Ba4AlGa3O10 (space group Fmm2); DFT-PBEsol (remark: doubtful); reciprocal of the direction-averaged inverse hole effective mass 2.176 m_0
Ti3Se2Te4 (space group P-3m1); rVV10; mean atomic volume 26.0 Å^3/atom
HfAu4Ga (space group Cmmm); rMS-RPBEl; formation enthalpy -0.45 eV per atom
Ag2GaAl2 (space group P-3m1), keeping the Pd2GaAl2 lattice; r²SCAN+D3(BJ); average DOS within approximately ±0.2 eV of the Fermi level 0.250 states/eV per atom
Hf2RuCu (space group Fm-3m), +1.6% [110] uniaxial strain, lateral dimensions fixed; PET-OMAD-S (machine-learned potential) (remark: without LO-TO splitting); highest-frequency Γ mode without LO–TO splitting 155 cm⁻¹
TiO2 (space group P3221); DD-PBE0; computed band-gap energy 6.01 eV [expt.: TiO2 (phase not stated): band gap = 3.03 eV (300 K)]
MoSSe (space group P3m1); rVV10; mean atomic volume 19.9 Å^3/atom
ZnMg3SeTeS2 (space group Pmm2); DFT-r2SCAN; static dielectric constant 7.6
CuAu-type InGaAs2; SCAN+rVV10 (remark: doubtful: the gap is so narrow that the bands may be crossed or inverted); computed band-gap energy 0.13 eV [expt.: Ga0.5In0.5As (alloy, F-43m): band gap = 0.72 eV (polycrystal, 300 K, direct, n = 5e16 to 2.5e18 cm-3, photoconductivity)]
RhPtCuAl (space group Pmmm); DFT-r2SCAN; average DOS within approximately ±0.2 eV of the Fermi level 0.392 states/eV per atom; Fermi-surface average of vF 3.839 10⁵ m/s
Cs3Ag3P2 (space group R-3m); DFT-PBEsol; elastic tensor component C13 19.05 GPa; elastic tensor component C33 44.88 GPa; elastic tensor component C44 9.12 GPa; Poisson's ratio (Voigt–Reuss–Hill average) 0.341; longitudinal sound speed in the polycrystalline material 2.546 km s⁻¹; polycrystalline shear wave velocity 1.251 km s⁻¹
molybdenum monophosphide (space group P-6m2); vdW-DF-cx (remark: without LO-TO splitting); highest-frequency Γ mode without LO–TO splitting 413 cm⁻¹ [expt.: highest zone-centre phonon = 409 cm⁻¹ (single crystal, Raman at room temperature)]
zinc blende indium mononitride; DFT-r2SCAN; lattice parameter along the a axis 4.999 Å; calculated density 6.848 g/cc; mean nearest-neighbour distance 2.165 Å; mean interatomic distance between indium and its 4 nearest neighbouring atoms 2.165 Å [expt.: a = 4.98 Å (3C, 298 K), density = 6.97 g/cm³ (cubic, X-ray)]
SnPb3Ge4Si4 (space group P1); DFT-PBEsol; average DOS within approximately ±0.4 eV of the Fermi level 0.137 states/eV per atom; arithmetic mean of the Voigt and Reuss shear moduli 30.57 GPa; modulus of elasticity (Hill average) 77.54 GPa; maximum zone-centre vibrational frequency of the computational cell 407.9 cm⁻¹; formation energy referenced to the C2/m phases of SnGeSi and PbGeSi 3.645 meV/atom; Poisson's ratio (Voigt–Reuss–Hill average) 0.268
WMoO6 (space group R3m), +2% [0001] uniaxial strain, lateral dimensions fixed; DFT-HSE06; computed band-gap energy 3.56 eV
MnIr2 (space group Cmmm), under uniaxial strain of +2.4% in the [010] direction; DFT-PBEsol (remark: without LO-TO splitting); highest-frequency Γ mode without LO–TO splitting 250 cm⁻¹
Te3SeO8 (space group Pm); r²SCAN+D3(BJ); mean atomic volume 15.1 Å^3/atom [expt.: Te3SeO8 (P-1): volume = 14.64 Å³/atom (diffraction)]
CuGa2AsS2 (space group I-4m2), under uniaxial strain of -2% in the [100] direction; PBEsol+D3(BJ); mean atomic volume 19.3 Å^3/atom
RbK3N4F2 (space group Cm), at p = 5 GPa; DFT-r2SCAN (remark: without LO-TO splitting); highest-frequency Γ mode without LO–TO splitting 1961 cm⁻¹
L10 titanium monoaluminide, under uniaxial strain of -3% in the [001] direction; HISS; computed band-gap energy 0.00 eV [expt.: unstrained TiAl (phase not stated): band gap = 0 eV (metallic, no gap)]
MgAgAs-type ScAuSn; PET-OMat-S (machine-learned potential); mean atomic volume 23.0 Å^3/atom [expt.: volume = 22.04 Å³/atom (diffraction)]
ThOHF (space group R-3m); r²SCAN+D4; lowest ω_opt(Γ) (< 0 if imaginary) 68.55 cm⁻¹; average electronic part of the relative permittivity 4.041; n_avg (long-wavelength limit, mean over directions) 2.010; double refraction (ne − no) -0.316
2H delafossite copper(I) aluminate, under biaxial strain of -3.6% in the (11-20) plane, other dimensions fixed; r²SCANh; computed lowest direct bandgap 3.565 eV
SrCu2GaSn (space group Imm2); DFT-PBEsol; formation enthalpy -0.27 eV per atom